First-principles data

With PBEsol, we obtain for Na3Cl2Br (space group #164) a volume of 23.2 Å³ per atom.

Calculations on CrHgO2 (space group #166) (up-up-down-down spin configuration) with r2SCAN yield a N(E) within ~0.4 eV of E_F of 0.563 states/eV per atom, a maximum local spin moment of 2.467 Bohr magnetons and a total energy with respect to the solution started from parallel spins of 117.2 meV per Cr atom.

Calculations on PtGeNiSi3 (space group #6) (cell parameters taken from PtPdNiSi3) with r2SCAN+rVV10 yield a N(E) within ~0.4 eV of E_F of 0.290 states/eV per atom.

With HSE12s, we obtain for AlGa3PAs2Sb (space group P1) a calculated electronic band gap of 1.45 eV.

Calculations on SrCuSe2 (space group #63) with vdW-DF-cx yield a N(E) within ~0.2 eV of E_F of 0.147 states/eV per atom.

Calculations on ordered ZrSi1.25Ge0.75 (space group #8) with r2SCAN yield a N(E) within ~0.4 eV of E_F of 0.280 states/eV per atom.

Calculations on AlGa2N3 (space group #164) with PET-OMat-S (machine-learned potential) (remark: doubtful: it includes the strain energy of another functional's geometry) yield an E_f of -0.39 eV atom⁻¹.

Calculations on Tl2RuCl2Br4 (space group #12) (-1.5% (010) biaxial strain) with SevenNet-l3i5 (machine-learned potential) yield a volume of 30.4 Å³ per atom.

Calculations on K2In (space group #191) with PET-OMAD-S (machine-learned potential) yield an E_f of 0.07 eV atom⁻¹.

With r2SCAN, we obtain for Mg2TiO4 (space group #74) an average electron effective mass of 1.71 m_0.

Calculations on Hf5Pt4Au (space group #123) with LDA yield a N(E) within ~0.2 eV of E_F of 0.877 states/eV per atom.

Calculations on Ge6SSe4Te (space group #156) with PET-OMat-S (machine-learned potential) (remark: without LO-TO splitting) yield a highest Γ-point phonon frequency of 246 cm⁻¹.

With PBEsol+SOC, we obtain for ordered MoTaS1.5Te2.5 (space group #156) a calculated electronic band gap of 0.00 eV.

Calculations on Cs2CeI6 (space group #164) with PBEsol yield a bulk elastic modulus of 11 GPa.

With PET-OMat-S (machine-learned potential), we obtain for ordered SnS0.4Se0.2Te0.4 (space group #12) a lowest ω_opt(Γ) (< 0 if imaginary) of -53.23 cm⁻¹.

With r2SCAN, we obtain for TaRh5 (space group #65) (+0.5% (010) biaxial strain) a N(E) within ~0.2 eV of E_F of 0.746 states/eV per atom, an E_strain of 0.962 meV atom⁻¹ and a mean in-plane stress σ_∥ (positive = tensile) of 2.120 GPa.

With r2SCAN+D3(BJ), we obtain for C4H5NO4Se (space group P-1) (+1.6% uniaxial strain along [010]) a calculated smallest valence-to-conduction band gap at the same k-point of 3.596 eV.

With r2SCAN, we obtain for Ru a volume of 13.5 Å³ per atom. Experimentally, it has a volume of 13.55 Å³/atom (diffraction).

With PBEsol, we obtain for Ta2Co (space group #140) (remark: doubtful: the average over energy may be far from the value at the Fermi level itself, and can even change the other way) a N(E) within ~0.2 eV of E_F of 0.821 states/eV per atom.

Calculations on Co2Pt2NiAl (space group #12) (under uniaxial strain of +3% in the [001] direction) with PBEsol yield an a-axis lattice constant of 8.265 angstrom, a cell length b of 3.627 angstrom, a length of lattice vector c of 5.372 angstrom, a ρ_calc of 13.01 g/cc, a mean distance to the closest neighbouring atom of 2.550 angstrom and a shortest Al–neighbor distance in the first coordination shell of 2.537 angstrom.

Calculations on Ag4In3Sn3 (space group #13) (cell parameters taken from Ni4In3Sn3) with HISS yield a calculated electronic band gap of 0.00 eV.

With PBEsol, we obtain for RbUF6 (space group R-3) a c44 of 4.08 GPa, a maximum local spin moment of 1.068 Bohr magnetons, a Poisson's ratio ν_H in the Hill approximation of 0.255, a longitudinal sound speed in the polycrystalline material of 2.103 km s⁻¹, a transverse elastic wave velocity in the polycrystal of 1.207 km s⁻¹ and a θ_D from elastic constants of 153.6 K.

With HSE06+D3(BJ), we obtain for Zr3V2Se10 (space group #12) a maximum local spin moment of 1.413 Bohr magnetons.

With sX-LDA, we obtain for ScSi2 (space group #191) a N(E) within ~0.2 eV of E_F of 0.510 states/eV per atom and an average v_F of 7.216 10⁵ m/s.